Simulation summary

When unstrained Al2Pt (Fm-3m) is measured, the volume is 17.20 Å³/atom (diffraction). Within DFT-r2SCAN, CaF2-type Al2Pt (+1.5% equibiaxial strain in (110)) is found to have a V/N of 17.4 Å3/atom.

Experimentally, unstrained Li3Sb (β, Fm-3m) has a band gap of 1.25 eV. β-Li3Sb (+0.8% [110] uniaxial strain) was studied in GW (G0W0 from PBEsol), where its calculated energy gap equals 1.24 eV.

PdAuInSb (space group P3m1) was studied in DFT-PBE, where its V/N equals 22.0 Å3/atom.

D022 Ni3Ta was studied in DFT (LDA), where its density of states N(E) averaged over approximately EF ± 0.2 eV equals 0.356 states/eV per atom and its Fermi velocity averaged over the Fermi surface equals 4.565 10⁵ m/s.

As measured, TaAl3 (I4/mmm) has a formation enthalpy of -95.3 kJ/mol, or -0.247 eV/atom (298 K, Knudsen effusion mass spectrometry). TaAl3 intermetallic (space group P4/mmm) was studied in PET-MAD-S 1.6 (machine-learned potential), where its formation energy per atom equals -0.12 eV per atom.

Within DFT-PBEsol, AlBN2 (space group R3m) (-3% equibiaxial strain in (11-20)) is found to have a calculated energy gap of 2.83 eV.

When NaF (Fm-3m) is measured, the shear modulus is 31.4 GPa (298 K, ultrasonic pulse superposition), the Young's modulus is 77 GPa (polycrystal, 298 K), the C11 is 97 GPa, the C12 is 24.6 GPa (at 300 K, on a single crystal), the C44 is 28.2 GPa (single crystal) and the Poisson's ratio is 0.233 (298 K, adiabatic, Hill average of single-crystal elastic constants, ultrasonic). Within DFT-PBEsol, B1 NaF is found to have an isotropic shear modulus μ (Hill approximation) of 31.51 GPa, a VRH Young's modulus of 77.79 GPa, a stiffness matrix element C11 of 102.8 GPa, a stiffness matrix element C12 of 21.77 GPa, a stiffness matrix element C44 of 26.61 GPa and a Poisson's ratio (Voigt–Reuss–Hill average) of 0.234.

RuNbCN (space group R3m) was studied in DFT-r2SCAN, where its V/N equals 10.7 Å3/atom.

Within DFT-PBEsol, MgIn2GeN4 (space group I-4) is found to have a lowest zone-centre optic mode frequency (negative when imaginary) of 136.2 1/cm.

Within PET-MAD-S 1.6 (machine-learned potential), Ti2NbVN4 (titanium niobium vanadium nitride) (space group Cmmm) is found to have a V/N of 9.6 Å3/atom.

Within DFT-PBE, B2 AgSc (+3% [001] uniaxial strain) is found to have a bulk resistivity × MFP, basal plane of 10.92 10⁻¹⁶ Ω m², a ρλ product along [001] of 9.659 10⁻¹⁶ Ω m², a strain energy per atom of 1.192 meV/atom and a uniaxial stress (+ tensile, − compressive) of 0.985 GPa.

Measurements on BaF2 (Fm-3m) find a volume of 19.86 Å³/atom (diffraction). Within DFT-PBEsol, cubic BaF2 (space group Fm-3m) is found to have a V/N of 19.5 Å3/atom.

AlNbRu2 intermetallic (space group P4/mmm) was studied in DFT (LDA), where its calculated energy gap equals 0.00 eV.

delafossite CuLaO2 (pressurized to 8 GPa) was studied in DFT-PBEsol, where its lowest zone-centre optic mode frequency (negative when imaginary) equals 113.7 1/cm.

Experiment gives CdLa (cubic, Pm-3m) at ambient pressure a = 3.908 Å. CsCl-type CdLa (space group Pm-3m) (pressurized to 3 GPa) was studied in DFT-PBEsol, where its unit cell dimension a equals 3.791 Å, its ρ_calc equals 7.658 g/cm³, its ⟨dNN⟩ equals 3.283 Å, its minimum first-shell distance around La equals 3.283 Å, its d_max from La to its first coordination shell equals 3.283 Å and its relative change in volume ΔV/V0 equals -5.204 %.

Within DFT-PBEsol, hexagonal La2O2S (space group P-3m1) is found to have a stiffness matrix element C33 of 166.3 GPa, a stiffness matrix element C44 of 64.48 GPa, a Poisson's ratio (Voigt–Reuss–Hill average) of 0.287, a polycrystalline longitudinal sound velocity of 5.503 km s⁻¹, a S-wave velocity of the polycrystalline material of 3.006 km s⁻¹ and a Debye temperature derived from elastic moduli of 372.7 K.

CdSnS2 (cadmium tin sulfide) (space group P-6m2) was studied in DFT-PBEsol, where its formation energy per atom equals -0.40 eV per atom.

ZrHfC (zirconium hafnium carbide) (space group R3m) was studied in DFT-r2SCAN, where its formation energy per atom equals -0.77 eV per atom.

Within DFT (LDA), zinc-blende BP (space group F-43m) (+1% uniaxial strain along [111]) is found to have a strain energy per atom of 1.445 meV/atom and a uniaxial stress (+ tensile, − compressive) of 4.145 GPa.

Within DFT-r2SCAN, Pt2Si (space group I4/mmm) (+1.12% shear strain between [100] and [001]) is found to have a lowest zone-centre optic mode frequency (negative when imaginary) of 137.2 1/cm.

When BaTe (Fm-3m) is measured, the volume is 42.62 Å³/atom (diffraction). Within DFT-PBE, rock-salt BaTe (space group Fm-3m) is found to have a V/N of 44.1 Å3/atom.

Experiment gives Mo (Im-3m) a volume of 15.59 Å³/atom (diffraction). body-centered cubic Mo was studied in SCAN, where its V/N equals 15.6 Å3/atom.

Within rigid-ion Morse (force field), ordered Mg0.5Zn0.5O (space group R-3m) (ε = +1.6% along [1-100], all other strain components zero) is found to have a lowest zone-centre optic mode frequency (negative when imaginary) of 180.3 1/cm.

Within DFT-PBEsol, PtAl intermetallic (space group Pnma) (remark: without LO-TO splitting) is found to have a highest Γ-point phonon frequency of 330 1/cm.

Within PBE+D3, B2NP (space group Amm2) (-3% [100] uniaxial strain) (remark: doubtful: so small a gap may close between the k-points) is found to have a calculated energy gap of 0.02 eV.

In the lab, ZnS (zincblende, F-43m) at ambient pressure shows a hole mass of 0.59 m_e (300 K). zinc-blende ZnS (space group F-43m) (at 1.5 GPa) was studied in WC, where its hole effective mass mh* harmonically averaged over directions equals 0.353 mₑ.

When CdSe (phase not stated) is measured, the band gap is 1.73 eV (bulk (large) crystals). CdSe (cadmium selenide) (space group Cmc2_1) was studied in HSE06@PBE, where its calculated energy gap equals 1.42 eV.

Within DFT-PBEsol, Al2GaPN2 (space group P3m1) is found to have a lowest zone-centre optic mode frequency (negative when imaginary) of 107.6 1/cm.

HfVWC2 (hafnium vanadium tungsten carbide) (space group R3m) was studied in DFT-PBEsol, where its stiffness matrix element C33 equals 481.5 GPa, its stiffness matrix element C44 equals 144.5 GPa, its polarization-averaged intraband plasma energy equals 4.181 eV, its ħω_p,ab equals 4.170 eV, its free-carrier plasma energy in the c direction equals 4.202 eV and its bulk resistivity × MFP, directional mean equals 15.50 10⁻¹⁶ Ω m².

Within DFT-PBEsol, CuAl2-type In2Ag (pressurized to 1 GPa) is found to have a ρλ product along [001] of 9.776 10⁻¹⁶ Ω m².

tetragonal TiPbO3 (+0.8% equibiaxial strain in (001)) was studied in DFT-HSE06, where its calculated energy gap equals 2.88 eV.

Within DFT-PBEsol, Ba4SeS3 (space group Pm-3m) is found to have an electron effective mass m* of 0.41 mₑ.